Simulation summary

With r2SCAN, we obtain for InAl2PSb2 (Cm) a mean distance between the phosphorus site and the 3 closest atoms of 2.432 Å.
Calculations on cinnabar-type cadmium(II) telluride with LDA yield a volume of 29.5 Å^3/atom. As measured, CdTe (F-43m) has a volume of 34.01 Å³/atom (diffraction).
Calculations on UIrGa5 (P4/mmm) (under uniaxial strain of +0.5% in the [100] direction) with HSE06 yield a volume of 17.8 Å^3/atom. Experiment gives unstrained UIrGa5 (P4/mmm) a volume of 17.96 Å³/atom (diffraction).
Calculations on KRhF6 (R-3) with LDA yield a net magnetic moment μ of 0.25 μB/atom.
Calculations on CaPdGe (P2_1/c) (lattice fixed to that of CaPdSi) with MACE-MPA-0 (machine-learned potential) yield a Hill-averaged shear modulus GH of 30.88 GPa, a polycrystalline Young's modulus (Hill) of 81.76 GPa, a Poisson's ratio (Hill) of 0.324, a polycrystalline P-wave velocity of 4.404 km s⁻¹, an isotropic aggregate VS of 2.248 km s⁻¹ and a θD from the mean sound velocity of 277.0 K.
Calculations on anti-K2NiF4-type Ca4Bi2O (under biaxial strain of +4.5% in the (100) plane, other dimensions fixed) with HSE06 yield a calculated band gap of 1.34 eV.
Calculations on Sr4N2FI (R-3m) with PBEsol yield a volume of 22.2 Å^3/atom.
With r2SCAN, we obtain for CrMoAs2 (Pmc2_1) (at p = 8 GPa) a volume of 14.5 Å^3/atom.
Calculations on Cr3Rh7 (C2/m) with PBEsol (remark: not the ground state) yield a mean density of states in a window of roughly ±0.2 eV centred on EF of 1.034 states/eV per atom, a spin polarisation of the electronic states near the Fermi level of 27.15 % and a highest spin moment of any atom of 1.849 μB.
With SevenNet-l3i5 (machine-learned potential), we obtain for Hf4Fe3Rh (Pmmm) a formation energy of -0.50 eV/atom.
Calculations on NiCo6Ge (P-6m2) with PET-OMat-S (machine-learned potential) yield a bulk modulus B of 181 GPa.
With r2SCAN, we obtain for VPd5 (Cmmm) (-0.8% (100) biaxial strain) a mean density of states in a window of roughly ±0.2 eV centred on EF of 0.993 states/eV per atom, a spin polarisation of the electronic states near the Fermi level of 49.01 %, a highest spin moment of any atom of 1.573 μB, an energy relative to the unstrained structure of 1.076 meV per atom and an average in-plane stress (σxx + σyy)/2 (tensile > 0) of -1.546 GPa.
Calculations on Fr5BrClI3 (P1) (ordered P1 structure with 40% unlike-atom pairs) with r2SCAN yield a volume of 56.4 Å^3/atom.
With PBEsol, we obtain for Sr2PtCoSi2 (P-4m2) a lowest optical phonon frequency at Γ (imaginary shown as negative) of 95.80 1/cm.
With mBJ, we obtain for 15R-SiC (R3m) (+0.8% uniaxial strain along [1-100]) a hole conductivity effective mass (directional harmonic mean) of 0.737 m_0. Experimentally, unstrained SiC (α, hexagonal, P63mc) has a hole mass of 1 m_e.
Calculations on Pb3Mg2Se2Te3 (R3m) with PBEsol yield a hole conductivity effective mass (directional harmonic mean) of 0.196 m_0.
Calculations on Ti6CrAl5 (P2/m) with MACE-MPA-0 (machine-learned potential) yield a volume of 15.9 Å^3/atom.
With r²SCAN+rVV10, we obtain for Y3Lu3Ta2O14 (C2) (shear strain of +2.4% between the [010] and [001] directions) a me* of 1.18 m_0.
Calculations on BiGaO3 (P4mm) with r²SCAN+D3(BJ) yield a hole conductivity effective mass (directional harmonic mean) of 0.697 m_0.
With MS-PBEl, we obtain for LaPt4CuGa2 (C2/m) a mean density of states in a window of roughly ±0.2 eV centred on EF of 0.419 states/eV per atom.
With LAK, we obtain for MgLaNi2Sn2 (P-3m1) (remark: doubtful: it includes the strain energy of another functional's geometry) a formation energy of -0.39 eV/atom.
Calculations on TiReSTe3 (P3m1) with LDA yield a volume of 23.2 Å^3/atom.
Calculations on In3Ga4Sb3As4 (R3m) (-1% (10-10) biaxial strain) with r2SCAN yield an energy relative to the unstrained structure of 2.071 meV per atom and an average in-plane stress (σxx + σyy)/2 (tensile > 0) of -1.171 GPa.
Calculations on LiAg2TaSe4 (I-4) (under uniaxial strain of -1.5% in the [100] direction) with PET-OMat-S+D3(BJ) (machine-learned potential) yield an energy relative to the unstrained structure of 0.322 meV per atom and a uniaxial stress (tension positive) of -0.290 GPa.
With r2SCAN, we obtain for MgZrCoIn (F-43m) a me* of 1.34 m_0.
Calculations on Cu2NiSn (P4/mmm) (-4.5% uniaxial strain along [110], other dimensions held) with HSE06 yield a calculated band gap of 0.00 eV.
Calculations on CoInAlSe4 (I-4) with HSE06 yield a highest spin moment of any atom of 2.577 μB.
With BLYP, we obtain for La4ZnCd2HgSi4 (C2) (at 6 GPa) a mean density of states in a window of roughly ±0.4 eV centred on EF of 0.624 states/eV per atom.
Calculations on Ta2CoNiSi2 (R-3m) with PET-OMat-S (machine-learned potential) yield a volume of 15.4 Å^3/atom.
Calculations on TaSTe (F-43m) with r2SCAN yield a mean density of states in a window of roughly ±0.4 eV centred on EF of 0.718 states/eV per atom.
With GFN1-xTB (tight binding), we obtain for B6As5Sb (Pm) a lowest optical phonon frequency at Γ (imaginary shown as negative) of 92.32 1/cm.
With LAK, we obtain for ScSn2TaO6 (P4/mmm) (remark: doubtful) a hole conductivity effective mass (directional harmonic mean) of 0.458 m_0.